Computed values

Formula, Space group, experiment, Method, Computed energy gap [eV]
Sr2CaGa8, Immm, -, r2SCAN, 0.00
Cl₁₆Cs₄I₃NaSn₈Te, P1, -, HSEsol, 2.96
In₆MoO₁₂, R3̄, -, HSE06, 3.74
BaO₆PbTi₂, P4mm, -, r2SCANh, 2.96
Be₂P₂Yb, P3̄m1, -, HSE06, 0.60
CoFe₂SSe₂, Pmmn, -, r2SCAN, 0.70
Mg4TiN4, P-1, -, r2SCANh, 2.87
CdCs₂HgSb₄SnZn, C222, -, HSE06, 0.54
CaZn3O4, Pmn21, -, HSE06, 3.22
O₈Ra₂Si₂Zr, P3̄, -, HSE06, 5.53
Bi12Ir15Sb5S16, R3, -, HSE06, 0.92
BLiO₂, I4̄2d, BLiO2 (P21/c): optical gap 7.56 eV (vacuum-UV transmission cutoff), HSE06, 9.20
InGaO2, Ima2, -, HSEsol, 0.68
Cs₂CuSiTe₄Tl, P2₁2₁2₁, -, HSE06, 1.84
AgAl₂LiTe₄, I4̄, -, HSE06, 2.72
Ag₂AlBSe₄, I4̄, -, r2SCAN, 1.79
AgGaTeS, Pna21, -, HSE06, 1.85
NaCl-type SiTe, -, "SiTe (amorphous): optical gap 1.24 eV (mobility edge to mobility edge transition, pump-probe reflectivity)", HSE06, 0.00
K2TeSe2, Cmc21, -, DD-r2SCANH with spin-orbit coupling, 1.43
Cu₃TaTe₄, P4̄3m, -, HSE06, 1.72
Pd3Pt2In3, Cmmm, -, r2SCAN, 0.00
spinel MgO₄Rh₂, Fd3̄m, -, DD-r2SCANH with spin-orbit coupling, 3.30
Ge₃Se₂Te, Pnma, -, HSE06, 1.09
B₁₂Li₅Si₂, P1̄, -, HSE06, 0.00
K₂P₂Sn, Ibam, -, r2SCAN+rVV10, 1.61
SSeTh, F4̄3m, -, HSE06+D3, 2.98
IrMo₆Re, Pm3̄, -, HSE06, 0.00
CdS₃Se₃Zn₅, Pmc2₁, -, HSE06, 2.55
ZnBeTe2, I-42d, -, HSE06, 2.78
Cu₂Te₄W, I4̄2m, -, HSE06, 1.11
Pb25Mg7Se8S24, R3m, -, HSE06, 1.11
CuBe2GaSe4, I-42m, -, HSE06, 2.78